[r2SCAN] Ba5Bi3 (P63/mcm), La substituting for Ba (14-fold site), 1 in 20: substitution energy = 0.77 eV
[r2SCAN] tetragonal Cu1 Rh9 Ti2 (P4/mmm, #123), neutral vacant Ti site (VTi), supercell of 48 atoms: electronic DOS in a window of about ±0.4 eV centered on the Fermi energy = 0.950 states/eV per atom
[HSE12s] rhombohedral trisilver arsenate (Ag3AsO4) (R3c, #161): absorption edge at α = 10 μm⁻¹ = 3.720 eV, power reflection coefficient at 589 nm = 13.97 %, 589 nm refractive index = 2.191, 589 nm extinction coefficient = 0.065, 193 nm refractive index = 2.276, 193 nm extinction coefficient = 0.760
[GFN1-xTB (tight binding)] tetragonal O4 Ti3 (I4/mmm, #139), O-site F (FO) (4-fold site), site fraction 1/20: electronic DOS in a window of about ±0.4 eV centered on the Fermi energy = 1.843 states/eV per atom
[rVV10] monoclinic bismuth selenide iodide (BiSeI) (P21/m, #11), 2D sheet, 1-layer slab: electron affinity = 4.69 eV [lab value: BiSeI (Pnma): electron affinity 4.1 eV (film, UPS ionisation energy minus the measured optical gap)]
[PET-OMat-S (machine-learned potential)] tetragonal Ge2 Y3 (P4/mbm, #127), (101) surface plane, film thickness 5.5 Å: surface energy = 1.21 J/m^2
[PBEsol] monoclinic La2 O9 Si1 Ti2 (C2/m, #12), La-site Ca (CaLa) (19-fold site), site fraction 1/4: substitution energy = 4.00 eV
[HSE06] triclinic Cd1 Mg1 Te10 Zn8 (P1, #1), neutral vacant Te site (VTe) (site 6 of 10), 40-atom host supercell, chemical potentials taken from the elemental phases (remark: doubtful: it includes the strain energy of another functional's geometry): defect formation energy = 3.47 eV